- ErCoB (Pnma): DFT (r2SCAN) (remark: 4f levels left out) calculated bandgap 0.00 eV
- KSc2F7 (Cmmm): hybrid DFT (HSE06) calculated bandgap 8.34 eV
- NiVO4 (C2/c): hybrid DFT (HSE06) calculated bandgap 2.04 eV
- Cu3AsTe4 (I-42m): hybrid DFT (HSE06) calculated bandgap 0.00 eV
- MgHgSn2P4 (I-4): hybrid DFT (HSE06) calculated bandgap 1.35 eV
- ScSb5O9 (Cm): hybrid DFT (HSE06) calculated bandgap 3.27 eV
- Na3BS3 (C2/c): hybrid DFT (HSE06) calculated bandgap 3.64 eV
- C4H12NBr (P4/nmm): hybrid DFT (HSE06) calculated bandgap 6.13 eV
- Be2SnGeAs4 (I-4): hybrid DFT (HSE06) calculated bandgap 1.30 eV
- 1T-SnS2: r2SCAN+rVV10 calculated bandgap 1.73 eV; vs observed: band gap 2.22 eV (single crystal, n-type, grown by chlorine vapor transport)
- GaAl3N4 (Pm): hybrid DFT (HSE06) calculated bandgap 4.93 eV; vs observed: Al0.75Ga0.25N (alloy, wurtzite, P63mc): band gap 5.25 eV (film, 300 K, deep-UV photoluminescence)
- Sr2(O2)F2 (C2/m): hybrid DFT (HSE06) calculated bandgap 5.83 eV
- Bi2HgO5 (Pbca): hybrid DFT (HSE06) calculated bandgap 1.26 eV
- CdAlSbTe (R3m): r2SCAN+rVV10 calculated bandgap 1.41 eV
- Tb5GeSi2 (I4/mcm), spin-unpolarized: DFT (r2SCAN) (remark: 4f levels left out) calculated bandgap 0.00 eV
- Mn2FeIrP2 (Pmc21): DFT (r2SCAN) calculated bandgap 0.00 eV
- K7O2Cl3 (I4/mmm): r2SCAN+rVV10 calculated bandgap 1.27 eV
- SrSc2F8 (I-42m): hybrid DFT (HSE06) calculated bandgap 9.15 eV
- Zr2Ge (Pnma): DFT (r2SCAN) calculated bandgap 0.00 eV
- YFe4Ge2 (Pnnm), spin-unpolarized: DFT (r2SCAN) calculated bandgap 0.00 eV
- Cd2ZnO3 (Imm2): DFT (r2SCAN) calculated bandgap 0.23 eV
- BaTe2O6 (Cmcm): hybrid DFT (HSE06) calculated bandgap 3.33 eV
- AgPbF6 (P-1): hybrid DFT (HSE06) calculated bandgap 2.45 eV
- Ca2BiMnO6 (P21/c): hybrid DFT (HSE06) calculated bandgap 1.39 eV
- MgAl2S4 (R-3m): r2SCAN+rVV10 calculated bandgap 2.45 eV; vs observed: MgAl2S4 (Pnma): band gap 4.33 eV (single crystal, 13 K, optical absorption)
- AgCu3V4O12 (Im-3): hybrid DFT (HSE06) calculated bandgap 1.00 eV
- La3PN5 (I4/mcm): r2SCAN+rVV10 calculated bandgap 0.00 eV
- Li2BiSe3 (P-1): hybrid DFT (HSE06) calculated bandgap 1.39 eV
- RbAuO2 (Cmcm): DFT (r2SCAN) calculated bandgap 1.93 eV
- KC6O3NH4 (P21/c): evGW0 calculated bandgap 4.33 eV
- Ba2SiTe4 (P21/m): hybrid DFT (HSE06) calculated bandgap 1.77 eV
- defect chalcopyrite HgGa2Te4 (I-4): hybrid DFT (HSE06) calculated bandgap 1.47 eV